r2SCAN+D3(BJ) gives Zr$_3$Se$_5$Te (R3, #146) a volume per atom of 26.6 Å3/atom.
HISS+SOC predicts that ZrAgGa (P6$_3$/mmc, #194) has a volume per atom of 18.3 Å3/atom.
rev-vdW-DF2 gives Ni$_2$SSe$_2$ (R-3m, #166) a volume per atom of 16.0 Å3/atom.
GGA-PBEsol gives In$_6$AlAs$_6$P (R3m, #160) a volume per atom of 27.0 Å3/atom.
r2SCAN meta-GGA predicts that Zr5Al2C3 (R-3m) has a volume per atom of 16.6 Å3/atom.
rev-vdW-DF2 gives MoTaS$_2$Se$_2$ (P-6m2, #187) (+1.6% equibiaxial strain in (0001)) a volume per atom of 20.4 Å3/atom.
r2SCAN meta-GGA predicts that In$_2$TeS (Ima2, #46) has a volume per atom of 29.8 Å3/atom.
HISS gives La$_3$Cu$_2$Sn$_4$ (C2/m, #12) (+1% equibiaxial strain in (100)) a volume per atom of 26.8 Å3/atom.
DFT-LDA predicts that hcp Ru (P63/mmc) has a volume per atom of 13.0 Å3/atom. As measured, it has a volume of 13.55 Å³/atom (diffraction).
GGA-PBEsol gives Pb$_5$Se$_4$Te (I4/mmm, #139) a volume per atom of 29.5 Å3/atom.
HSE12s+SOC gives HfTa2N (P4/nmm) a volume per atom of 15.1 Å3/atom.
r2SCAN meta-GGA gives TiMnO$_3$-II (-2.4% equibiaxial strain in (0001)) a volume per atom of 10.4 Å3/atom. Measurements on unstrained TiMnO3 (R-3) find a volume of 10.89 Å³/atom (diffraction).
GGA-PBEsol gives ZrTaCSn (P3m1) a volume per atom of 16.3 Å3/atom.
r2SCAN meta-GGA predicts that Pb$_2$SnZnS$_4$ (Pm, #6) has a volume per atom of 28.2 Å3/atom.
PET-OMAD-S (machine-learned potential) gives CuSn2Te3 (Immm) a volume per atom of 26.4 Å3/atom.
r2SCAN meta-GGA predicts that cesium lead iodide dibromide (CsPbIBr$_2$) (Cmc2$_1$, #36) has a volume per atom of 41.8 Å3/atom.
r2SCAN+D3(BJ) gives LiSbO$_2$ (P2$_1$/m, #11) a volume per atom of 13.8 Å3/atom.
GGA-PBEsol gives GdScGa (I4/mmm) a volume per atom of 23.5 Å3/atom.
TPSS predicts that antimony dioxide (SbO$_2$) (I4$_1$/amd, #141) has a volume per atom of 15.7 Å3/atom. In experiments on SbO2 (Pna21), the volume is 12.81 Å³/atom (diffraction).
r2SCAN meta-GGA gives Pd3C (R-3c) a volume per atom of 13.2 Å3/atom.
r2SCAN meta-GGA gives TcAuF$_6$ (R-3, #148) (remark: doubtful: two programs disagree under PBEsol) a volume per atom of 14.2 Å3/atom.
GGA-PBEsol predicts that Ca$_2$ZrS$_2$Se$_2$ (I4/mmm, #139) has a volume per atom of 25.1 Å3/atom.
GGA-PBEsol predicts that Na$_2$CdSnSe$_4$ (I-4, #82) has a volume per atom of 30.1 Å3/atom.
r2SCAN meta-GGA predicts that Be$_2$Si$_2$P$_3$Sb (C2, #5) has a volume per atom of 18.4 Å3/atom.
OFR2 predicts that GaSiP (R3m) has a volume per atom of 20.0 Å3/atom.
HSE06 hybrid DFT predicts that Cu2CdSnS2Se2 (Pc) has a volume per atom of 23.1 Å3/atom.
r2SCAN meta-GGA gives Sc$_2$Au$_2$Cd$_3$ (R-3m, #166) (-1.2% equibiaxial strain in (0001)) a volume per atom of 20.3 Å3/atom.
DFT-LDA predicts that Ru$_2$N (I4$_1$/amd, #141) has a volume per atom of 10.9 Å3/atom.
GGA-PBEsol predicts that Fe5Sn2Si (Cmmm) (remark: not the ground state) has a volume per atom of 12.5 Å3/atom.
GFN1-xTB (tight binding) gives Ga$_2$InPAs$_2$ (Imm2, #44) a volume per atom of 24.0 Å3/atom.
vdW-DF-C09 gives calcium disulphide (CaS$_2$) (P-3m1, #164) a volume per atom of 22.2 Å3/atom.
GGA-PBEsol gives PtP (R-3m, #166) a volume per atom of 16.2 Å3/atom.